DFT results

We ran DFT (r2SCAN) on the (11-20) surface of NaMgCuF6 in P312 (7.7 Å film) (remark: doubtful: the run may have ended in a false, metastable or unconverged electronic or spin state) and found that its calculated band gap is 1.1 eV.

When intermetallic HfTi₂Co₂Li₃ in Ama2 is calculated with DFT (r2SCAN), the density ρ is 5.601 g/cc, the lattice constant a is 5.880 Å, the lattice parameter b is 12.01 Å, the c lattice constant is 6.936 Å, the average distance from Hf to its 12 nearest neighbors is 2.818 Å and the average distance from Ti to its 12 nearest neighbors is 2.805 Å.

When a sheet of Pb4O2SBr2 in C2/m (1 layer) is calculated with rVV10, the cleaving energy is 0.6 J/m2.

We ran vdW-DF-C09 on Ag_Au in purple gold (AuAl₂) (1 in every 8 substituted) (remark: doubtful: it includes the strain energy of another functional's geometry) and found that its ΔE_sub is 1.2 eV.

When a sheet of α-MgCl₂ in R3̄m (2L) is calculated with GW (G0W0@r2SCAN) (remark: doubtful), the calculated direct band gap is 9.422 eV. Measurements on bulk MgCl2 (R-3m) find a band gap of 7.5 eV (estimated from Cl K X-ray emission and absorption spectra).

When neutral V_Al (site 5 of 6) in Al₆PAs₃Sb₂ in P3m1 (pure-element reservoirs, 48-atom supercell) is calculated with hybrid DFT (HSE06) (remark: doubtful: it includes the strain energy of another functional's geometry), the E_form is 4.0 eV.

We ran DFT (PBEsol) on intermetallic MnCo₂Al in Fm3̄m (remark: doubtful) and found that its spin polarisation near the Fermi level is 84.81 %.

When the (001) face of GdNbO₄ (gadolinium niobium oxide) in P2/c (10.6 Å thin film) is calculated with hybrid DFT (HSE06), the net magnetic moment μ is 1.2 μB per atom.

When the (100) surface of IrCo5Ni in I4mm (3.8 Å film) is calculated with DFT (PBEsol), the net magnetic moment μ is 1.4 μB per atom.

We ran OFR2 on rock-salt ZrN in Fm-3m and found that its DOS near E_F (about ±0.2 eV) is 0.334 states/eV per atom and its average Fermi velocity is 10.14 10⁵ m/s.

When HfCoGe (hafnium cobalt germanide) in P6̄2m is calculated with DFT (r2SCAN), the DOS near E_F (about ±0.4 eV) is 0.420 states/eV per atom, the spin polarisation near the Fermi level is -30.66 % and the highest spin magnetic moment among all atomic sites is 1.267 μ_B.

When intermetallic HfTi₂Al₄(101) surface in I4/mmm (8.3 Å thin film) is calculated with DFT (PBEsol), the surface energy σ is 1.9 J/m2.

We ran DFT (PBEsol) on the (010) surface of SrAg2InGa in Imm2 (6.7 Å film) and found that its surface energy σ is 0.9 J/m2.

We ran PET-MAD-S 1.6 (machine-learned potential) on the (010) face of SrZn₂F₆ (strontium zinc fluoride) in C2/m (6.0 Å thin film) and found that its surface energy σ is 0.5 J/m2.

We ran hybrid DFT (HSE06) on the (001) face of BaSrGe₃ (barium strontium germanide) in Cmcm (6.3 Å thin film) (remark: doubtful: it includes the strain energy of another functional's geometry) and found that its surface energy σ is 0.6 J/m2.

When neutral Hf_Cr in Hf₄Cr₂CN₅ in P3̄m1 (cell size N_atoms = 48) is calculated with HSE12s, the total magnetic moment per cell is 19.96 μ_B and the highest spin magnetic moment among all atomic sites is 2.800 μ_B.